Compound; Space group; Case; Functional; Remark; Result; expt.
wurtzite AlN; P63mc; +1.5% shear strain between [0001] and [1-100]; WC; -; "energy relative to the unstrained cell 0.820 meV/atom; shear stress 1.658 GPa"; -
K2TeBr6; I4/m; on the lattice of Rb2TeBr6; B3PW91; -; calculated smallest direct gap 3.600 eV; -
TeO2; Fdd2; +3% biaxial strain in the (001) plane; r²SCAN+rVV10; -; "energy relative to the unstrained cell 9.668 meV/atom; mean in-plane stress, positive in tension 3.464 GPa"; -
Au3Ag3Al2; P-62m; -; HSE; -; calculated band gap 0.0 eV; -
Hg5Se2Te3; R3m; -; GGA-PBEsol; -; "elastic constant C44 12.25 GPa; Poisson's ratio (Hill average) 0.359; longitudinal speed of sound in a polycrystal 2.824 km/s; transverse speed of sound in a polycrystal 1.323 km/s; elastic Debye temperature 139.2 K"; -
Au2SnTe3; Cmc21; -; r²SCAN+D3(BJ); -; density of states within about 0.4 eV of the Fermi level 0.259 states/eV per atom; -
Nb3WO8; Pm-3m; +1.6% uniaxial strain along [111]; HSE; without LO-TO splitting; highest zone-center phonon frequency 629 cm-1; -
In2AuAlSb2P2; P1; -; optB86b-vdW; -; mean electron effective mass 0.09 m_e; -
SrMgHgN2; I4mm; -; SCAN+rVV10; -; calculated band gap 0.3 eV; -
La2InSbTe6; Cm; -; HSE06+D3(BJ); -; calculated smallest direct gap 1.138 eV; -
Pd4Au; Immm; -; vdW-DF3-opt1; -; density of states within about 0.2 eV of the Fermi level 1.853 states/eV per atom; -
Ba2Y2Ag2S2TeSe3; Cm; -; PET-OMAD-S (machine-learned potential); -; "transverse speed of sound in a polycrystal 2.189 km/s; elastic Debye temperature 245.6 K"; -
Ni2AuCd; P4/mmm; +0.5% uniaxial strain along [100]; r²SCAN; -; "lattice constant c 3.421 Å; density 12.46 g/cm³; mean distance to the nearest neighbour 2.659 Å; shortest distance from Ni to its first shell of neighbours 2.659 Å; longest distance from Ni to its first shell of neighbours 2.884 Å; mean transverse strain -0.222 %"; -
SbOBr; P4/nmm; -; HSE06+D3(BJ); -; calculated smallest direct gap 2.831 eV; -
Mg3Se2Te; Imm2; -; AM05; -; mean electron effective mass 0.18 m_e; -
FeCo3Al2; P4/mmm; -; WC; -; net magnetic moment 0.8 μB/atom; -
Cs2AgRhCl6; P-3m1; +2% biaxial strain in the (10-10) plane, other dimensions held; GGA-PBEsol; without LO-TO splitting; highest zone-center phonon frequency 314 cm-1; -
BeHg2Zn2Se5; I-4m2; -2.4% uniaxial strain along [100]; GGA-PBEsol; without LO-TO splitting; highest zone-center phonon frequency 479 cm-1; -
LaCuGe2; R-3m; -; r²SCAN; -; "density 7.117 g/cm³; mean distance to the nearest neighbour 2.661 Å; lattice constant a 4.145 Å; lattice constant c 16.36 Å; mean distance from the Cu site to its 6 nearest neighbours 2.524 Å"; -
Si7C; Pmm2; -; HSE; -; volume 17 Å³/atom; -
KBaBO3; C2/m; -; DD-RSH-CAM; -; calculated band gap 7.3 eV; -
tetragonal SiS2; I-42d; -; PET-OMAD-S (machine-learned potential); -; volume 22 Å³/atom; volume = 21.34 Å³/atom (diffraction)
SrAg2Ga; R-3m; -0.8% uniaxial strain along [1-100]; r²SCAN; -; "lattice constant c 16.09 Å; density 6.367 g/cm³; mean distance to the nearest neighbour 2.813 Å; shortest distance from Ga to its first shell of neighbours 2.680 Å; longest distance from Ga to its first shell of neighbours 2.703 Å; mean transverse strain 0.248 %"; -
Sn3PbSi; R3m; on the lattice of Sn3GeSi; GGA-PBEsol; -; density of states within about 0.2 eV of the Fermi level 0.125 states/eV per atom; -
Hf2Ni2AlSb; I-42d; -; HISS; -; "elastic constant C33 272.5 GPa; elastic constant C44 90.62 GPa; Poisson's ratio (Hill average) 0.235; longitudinal speed of sound in a polycrystal 5.269 km/s; transverse speed of sound in a polycrystal 3.102 km/s; elastic Debye temperature 393.0 K"; -
Tl2ZnSiTe4; I-42m; -; BEEF-vdW; -; "hole mass (harmonic mean over directions) 0.667 m_e; shear modulus (Hill average) 10.87 GPa; Young's modulus (Hill average) 27.86 GPa; elastic constant C11 30.57 GPa; elastic constant C12 16.17 GPa; elastic constant C13 11.66 GPa"; -
RbNaZnO2; C2/c; on the lattice of KNaZnO2; PBEsol+D3(BJ); -; calculated band gap 2.2 eV; -
Al3PAs2; Imm2; -; B3LYP; -; calculated band gap 2.8 eV; -
LaAuO3; Ama2; -; GGA-PBEsol; -; "lowest optical phonon at the zone centre (negative if imaginary) 92.56 cm⁻¹; mean electronic relative permittivity 5.735; long-wavelength refractive index (mean over directions) 2.395"; -
Mg4IrCu; I422; -; GGA-PBEsol; -; "elastic constant C33 134.4 GPa; elastic constant C44 41.20 GPa; Drude plasma energy (mean over directions) 2.592 eV; Drude plasma energy (in the basal plane) 2.471 eV; Drude plasma energy (along c) 2.820 eV; resistivity times mean free path, ρλ (mean over directions) 38.15 10⁻¹⁶ Ω m²"; -
WIr2Cu; I4/mmm; -; BEEF-vdW; -; lowest optical phonon at the zone centre (negative if imaginary) 121.7 cm⁻¹; -
V2W2CN3; Pmm2; -; GGA-PBEsol; without LO-TO splitting; highest zone-center phonon frequency 671 cm-1; -